DFT results

Calculations on a sheet of Sn2ZrPtS4Se4 (uniaxial strain of +0.75% in the sheet plane, transverse to the shortest primitive vector) with PBE0@PBE yield a calculated smallest direct gap of 1.861 eV. Calculations on Ge3Si2 in R3m with PBEsol yield a calculated smallest direct gap of 0.538 eV. Calculations on In3GaSe4 in P3m1 (-1% biaxial strain in the (0001) plane) with PBE+D3(BJ) yield a calculated smallest direct gap of 0.548 eV. With PBEsol, we obtain for Sr2HfSnO6 in I4/m (constrained to the Sr2SnRuO6 lattice) a calculated smallest direct gap of 4.854 eV. Calculations on BaSnTi2O6 in P4mm with GW (G0W0@PBE) yield a calculated smallest direct gap of 3.644 eV. Calculations on GeSi5N8 in Pm (-1.5% (001) biaxial strain) with HSE06@PBE yield a calculated smallest direct gap of 5.868 eV. With PBE0, we obtain for BaCaHf2O6 in P4/mmm (constrained to the BaSrHf2O6 lattice) a calculated smallest direct gap of 6.289 eV. With LDA, we obtain for HfTeO4 in Cmmm a calculated smallest direct gap of 1.749 eV. Calculations on tetragonal silicon disulfide with GW (G0W0@PBE) yield a calculated smallest direct gap of 4.345 eV. With PBE+D3(BJ), we obtain for 1T-hafnium disulfide (under uniaxial strain of +1% in the [1-100] direction) a calculated smallest direct gap of 1.790 eV. Calculations on alpha-sodium hydroxide in Cmcm (+5.4% shear deformation between [100] and [010]) with HSE06@PBE yield a calculated smallest direct gap of 4.588 eV. With HSE06, we obtain for Be2YN2Cl in P-6m2 a calculated smallest direct gap of 2.732 eV. Calculations on InGaSSe in P-6m2 with HSE06 yield a calculated smallest direct gap of 1.467 eV. Calculations on Ge2N2O in Cmc21 (under uniaxial strain of -0.5% in the [001] direction) with PBEsol yield a calculated smallest direct gap of 2.864 eV. Calculations on Ga2AlSbAs2 in P3m1 with HSEsol yield a calculated smallest direct gap of 0.426 eV. Calculations on SnSSe in P3m1 (+0.8% biaxial strain in the (0001) plane) with r2SCAN+rVV10 yield a calculated smallest direct gap of 1.048 eV. Calculations on Si3GeSn2 in I-4m2 with HSE06@PBE yield a calculated smallest direct gap of 0.800 eV. With r²SCAN, we obtain for a sheet of WMoSe4 (biaxial strain ε∥ = -1.6%) a calculated smallest direct gap of 1.649 eV. Calculations on LiBeP in P4/nmm (+1% (001) biaxial strain) with LDA yield a calculated smallest direct gap of 1.519 eV. With PBEsol, we obtain for β-tin nitride (remark: doubtful: the gap is so narrow that the bands may be crossed or inverted) a calculated smallest direct gap of 0.123 eV. In the lab, Sn3N4 (Fd-3m) shows a band gap of 1.6 eV (powder, soft X-ray absorption and emission spectroscopy). With HSE06@PBE, we obtain for sodium metasilicate (Na2SiO3) in Cmc21 (+1.2% (010) biaxial strain) a calculated smallest direct gap of 5.920 eV. Calculations on Cs2LiInCl6 in R-3m (+1.6% biaxial strain in the (0001) plane) with HSE06@PBE yield a calculated smallest direct gap of 4.717 eV. With TASK, we obtain for gallium phosphide (GaP) a calculated smallest direct gap of 3.304 eV. In experiments on it, the smallest direct gap is 2.78 eV (298 K, at zone centre). Calculations on HZO (HfZrO4) in Pc (+3% (001) biaxial strain) with PBE yield a calculated smallest direct gap of 3.706 eV.